CaFeSn2O6 [P4_2/nmc, no. 137] by r²SCAN+U => mean on site force constant (Ca) 118 N/m, mean on site force constant (Fe) 159 N/m, mean on site force constant (Sn) 417 N/m, mean on site force constant (O) 200 N/m
HfTi2O6 [C2/m, no. 12] by r²SCAN => formation energy -3.42 eV/atom
PrV2O6(IO3) [Pbcm], at 600 K by r²SCAN => lattice thermal conductivity within one 100 nm grain (a) 1.0 W/(m K), lattice thermal conductivity within one 100 nm grain (b) 0.85 W/(m K), lattice thermal conductivity within one 100 nm grain (c) 1.9 W/(m K)
Bi2O3 [P-42_1c, no. 114] by r²SCAN (remark: signs depend on the cell's orientation) => piezoelectric stress coefficient (e14) -0.47 C/m², piezoelectric stress coefficient (e36) -0.24 C/m²
elpasolite Cs2NaErF6, hole transport by HSE06 (remark: The holes are so heavy that they may hop rather than move in bands, which the calculation assumes) => highest power factor over relaxation time (300 K) 21 ×10¹⁰ W/(m K² s), highest power factor over relaxation time (600 K) 24 ×10¹⁰ W/(m K² s), highest power factor over relaxation time (900 K) 24 ×10¹⁰ W/(m K² s)
CsSb(PO4)2 [P-3, no. 147] by r²SCAN => formation energy -2.19 eV/atom
B3 MgSe, hole transport by HSE06 + spin-orbit coupling => Seebeck coefficient at 900 K (doping 1e+18 per cm³) 770 μV/K, Seebeck coefficient at 900 K (doping 1e+19 per cm³) 572 μV/K, Seebeck coefficient at 900 K (doping 1e+20 per cm³) 376 μV/K, Seebeck coefficient at 900 K (doping 1e+21 per cm³) 197 μV/K
HfSiSe [P4/nmm, no. 129] by r²SCAN => volume 19.3 Å³/atom; vs lab value: volume 18.27 Å³/atom (diffraction)